Task: estimate the DFT-r2SCAN result for zinc-blende ZnS in F-43m.
Answer: shear modulus (isotropic average) 35.8 GPa, Young's modulus (isotropic average) 93.1 GPa, ν (polycrystalline) 0.302, elastic stiffness constant C11 107 GPa, elastic stiffness constant C12 64.1 GPa and elastic stiffness constant C13 64.1 GPa
Experiment gives it a shear modulus of 32.3 GPa (sphalerite, isotropic polycrystalline average), a Young's modulus of 74.5 GPa (Cleartran), a Poisson's ratio of 0.29 (sphalerite, CVD material), a C11 of 107.9 GPa (cubic, single crystal, 298 K) and a C12 of 65 GPa (sphalerite, single crystal, 298 K).

Q: What does r2SCANh give for Pb2RbCl5 in P21/c?
A: The V/N is 29 Å^3/atom.

Q: What does revPBE+D3 give for Ti4CdCu3O12 in Im-3?
A: The unit-cell parameter a is 7.402 Å.
Measurements on it find a = 7.39 Å (diffraction).

Task: estimate the r2SCANh result for GaBa2Se4 in P21/c.
Answer: calculated energy band gap 2.0 eV
In experiments on it, the band gap is 1.63 eV (UV/vis/NIR diffuse reflectance).

Q: What does SCAN give for sphalerite-type copper(I) fluoride?
A: The V/N is 14 Å^3/atom.

Q: What does rev-vdW-DF2 give for Cs2ZnGe3Te8 in P212121?
A: The calculated lowest direct bandgap is 0.37 eV.
Experiment gives it a band gap of 1.07 eV (orthorhombic).

Task: estimate the revTPSS result for C14 Laves phase Fe2Nb.
Answer: unit-cell parameter a 4.742 Å and unit cell dimension c 7.829 Å
Measurements on Fe2Nb (P63/mmc) find a = 4.82, c = 7.87 Å (MgZn2 type (C14)).

Q: What does HSEsol give for Ba3NiSb2O9 in P63mc?
A: The E_form is -2.2 eV atom⁻¹.

Task: estimate the vdW-DF-cx result for zinc manganite (ZnMn2O4) in I41/amd.
Answer: unit-cell parameter a 5.686 Å and unit cell dimension c 9.235 Å
In experiments on ZnMn2O4 (I41/amd), a = 5.722, c = 9.236 Å (diffraction).

Task: estimate the AM05 result for LaAgSb2 in P4/nmm.
Answer: V/N 26 Å^3/atom

Task: estimate the BEEF-vdW result for NaCaB5O6(OH)6·5H2O in P-1.
Answer: V/N 9 Å^3/atom
Measurements on NaCaB5O6(OH)6·5H2O (P-1) find a volume of 8.61 Å³/atom (diffraction).

Q: What does optB88-vdW give for MoPt2-type Pt2V?
A: The unit-cell parameter a is 2.747 Å, the cell parameter along the b axis is 3.812 Å and the unit cell dimension c is 8.445 Å.
Experiment gives Pt2V (Immm) a = 2.724, b = 8.302 Å (X-ray powder diffraction, on the paper's own axes).

Q: What does BLYP give for monoclinic CaSi2O5?
A: The bulk elastic modulus is 155 GPa.
In experiments on CaSi2O5 (C2/c), the bulk modulus is 178.2 GPa (single crystal, single-crystal X-ray diffraction to 5.9 GPa).

Task: estimate the revPBE result for Ru2CeSi2 in I4/mmm.
Answer: unit-cell parameter a 4.215 Å and unit cell dimension c 9.756 Å
Measurements on Ru2CeSi2 (I4/mmm) find a = 4.19, c = 9.78 Å.

Task: estimate the DFT (LDA) result for Fe7C3 in Pnma.
Answer: elastic stiffness constant C33 483 GPa, elastic stiffness constant C44 136 GPa and elastic stiffness constant C66 65.7 GPa

Q: What does LAK give for K in Im-3m?
A: The V/N is 73 Å^3/atom.
Experimentally, it has a volume of 71.77 Å³/atom (66 K, diffraction).

Q: What does revPBE give for Ru2Si3 in Pbcn?
A: The E_form is -0.6 eV atom⁻¹.

Task: estimate the rVV10 result for pyrophanite (manganese titanate).
Answer: local spin moment on Mn 3.88 μB
Experiment gives it an ordered moment of 4.55 μB (powder, for Mn, 4.2 K, neutron diffraction).

Q: What does r2SCAN0 give for hexaindium heptasulfide (In6S7) in P21/m?
A: The V/N is 23 Å^3/atom.
In the lab, it shows a volume of 22.86 Å³/atom (diffraction).

Task: estimate the r2SCAN0 result for periclase (magnesium oxide).
Answer: static relative permittivity 9
Experiment gives it a static permittivity of 9.8 (bulk).

Q: What does BEEF-vdW give for CoTiO3 in R-3?
A: The V/N is 11 Å^3/atom.
As measured, it has a volume of 10.27 Å³/atom (diffraction).

Task: estimate the MS2 result for gray arsenic.
Answer: shear modulus (isotropic average) 39.5 GPa, Young's modulus (isotropic average) 93.9 GPa, ν (polycrystalline) 0.189, elastic stiffness constant C11 147 GPa, elastic stiffness constant C12 45.7 GPa and elastic stiffness constant C13 28.2 GPa
In experiments on it, the Young's modulus is 75.8 GPa, the C11 is 123.6 GPa (α-As), the C12 is 30.3 GPa (single crystal, ultrasonic pulse echo) and the C13 is 62.3 GPa (α-As).

Q: What does LAK give for Ga3Ce3Ge2O10S3 in P-62c?
A: The total magnetic moment per atom is 0.1 μ_B/atom.

Task: estimate the DFT-r2SCAN result for strontium tetraborate (SrB4O7) in Pmn21.
Answer: E_form -2.8 eV atom⁻¹
Measurements on it find a formation enthalpy of -3332.6 kJ/mol, or -2.8783 eV/atom (orthorhombic, 298 K).

Task: estimate the r2SCANh result for cobalt orthosilicate (Co2SiO4) in Pnma.
Answer: local spin moment on Co 2.62 μB
In experiments on it, the ordered moment is 3.3 μB (orthorhombic, for Co, 4.2 K).

Task: estimate the PBE+D3 result for rock-salt RbBr in Fm-3m.
Answer: electronic contribution to the dielectric constant 2.53
In experiments on RbBr (Fm-3m), the electronic permittivity is 2.33 (rock-salt, square of optical refractive index).

Q: What does PBE0 give for L12-ordered IrMn3?
A: The local spin moment on Mn is 4.27 μB.
Experiment gives it an ordered moment of 2.6 μB (L12 (AuCu3 type), for Mn).

Task: estimate the rev-vdW-DF2 result for β-nickel monoaluminide.
Answer: unit-cell parameter a 2.879 Å
Experimentally, it has a = 2.88 Å (CsCl type, 298 K).

Q: What does r2SCANh give for geikielite (magnesium titanate) in R-3?
A: The calculated lowest direct bandgap is 5.04 eV.
In experiments on it, the band gap is 3.7 eV (298 K).

Q: What does optB88-vdW give for antimony trifluoride (SbF3) in Ama2?
A: The unit-cell parameter a is 7.209 Å, the cell parameter along the b axis is 7.363 Å and the unit cell dimension c is 4.817 Å.
As measured, it has a = 7.26, b = 7.46, c = 4.95 Å (diffraction, on the paper's own axes).

Q: What does PBE+D3 give for γ-copper(I) bromide in F-43m?
A: The V/N is 22 Å^3/atom.
Experimentally, it has a volume of 23.03 Å³/atom (diffraction).

Task: estimate the r2SCAN+D3 result for scheelite-type SrMoO4 in I41/a (remark: the highest of several in any direction).
Answer: zone-center LO phonon frequency 921 cm-1